DFT results

Ba in 10 nm of Al7Ga12In17N36
functional: VASP (PBE+U)
trap energy measured from the top of the valence band: 1.099 eV
e⁻ capture barrier: 0.107 eV
log10 of the Shockley–Read–Hall lifetime: -8.80 s
decimal logarithm of the internal quantum efficiency at 10 amperes per square centimetre: -0.916 %

Ag(100)|MgO|NiO at −0.6% strain
functional: VASP (PBE+U)
work function (WF): 3.68 eV
ordering energy (ΔE_ord): 48.3 meV
work of separation per unit area: 0.346 J/m^2

GeH2(OMe)2, 200 °C
functional: B3LYP-D3(BJ) saddle energies with OrbMol vibrations in transition-state theory
log (base 10) of the selectivity factor for oxide: 1.30

B2 ScPt(111) surface
functional: r2SCAN+rVV10
vacuum work function: 3.62 eV

Zn impurity in Al4Ga32N36
functional: VASP (HSE06 on PBE+U geometries)
hole capture barrier height: 0.129 eV
log₁₀ of the hole capture coefficient Cp: -5.85 cm³/s

H in Mo with 100 ppm Rh at 100 °C
functional: our DFT code (LDA)
migration energy barrier: 0.117 eV
E_bind (trap): 0.271 eV
log10 of the apparent diffusion coefficient in m²/s: -8.986
log₁₀ of the apparent Sieverts' constant KS in mol/(m³·√Pa): -5.09

OV (q = 0) with three side-site C atoms in zinc-blende SiC under applied strain components of −0.5%, −0.5% and +0.5%
functional: ΔSCF r2SCAN with Berry-phase dipoles
Stark dipole moment along z: -0.799 D

Zr2InN in P63/mmc
functional: r2SCAN
mass density: 7.40 g cm⁻³
energy above the lowest-energy combination of other phases: -18 meV per atom
energy of cohesion: 5.87 eV per atom
DOS at the Fermi level: 0.40 per eV per atom
experiment: density 7.53 g/cm³ (hexagonal, X-ray density)

Al2O3: α-Al2O3 with 2 C, 1 O and 1 Si added, and 3 Al removed, in charge state +1, structure 89a0e3
functional: our DFT code (PBEsol)
energy relative to the starting structure: -0.18 eV

PbInF7 in P2_1
functional: G0W0 from r2SCAN
computed direct–fundamental quasiparticle gap difference (G₀W₀, electron–hole interaction neglected): 0.02 eV

diamond (C), doped with 10^19.4 cm⁻³ B, grown at 1700 °C with 10^−1 bar of hydrogen, annealed at 600 °C
functional: HSE (25% exact exchange, 33% in cubic BN) defect energies in mass action
remark: hydrogen from H2 or its compound with the anion, whichever gives it the lower chemical potential; an upper limit
common logarithm of the compensating charge per cubic centimetre: 12

Y2CuO2I3 in P4/nmm
functional: r2SCAN+rVV10
mass density: 5.62 g cm⁻³
energy above the lowest-energy combination of other phases: 10 meV per atom
energy of cohesion: 5.18 eV per atom

GaSb, doped with 10^19.95 cm⁻³ Zn, grown at 700 °C with anion share 0.7 and 10^−1 bar of hydrogen, annealed at 400 °C
functional: our DFT code (r2SCAN)
log10 of the hole concentration in cm⁻³: 19.95
common logarithm of the compensating charge per cubic centimetre: 14.48
chemical potential excess over saturation: -0.614 eV

ordered Nd2Hf0.5Ti1.5O7 in R-3m
functional: r2SCAN
G-modulus: 101 GPa
E: 259 GPa

alpha-quartz silicon dioxide in P3_221
functional: r2SCAN+rVV10
mean atomic volume: 12.3 Å3/atom
experiment: volume 12.56 Å³/atom (298 K, diffraction)

SrBeSi in P63/mmc, (10-12) surface
functional: PBE
vacuum work function: 3.20 eV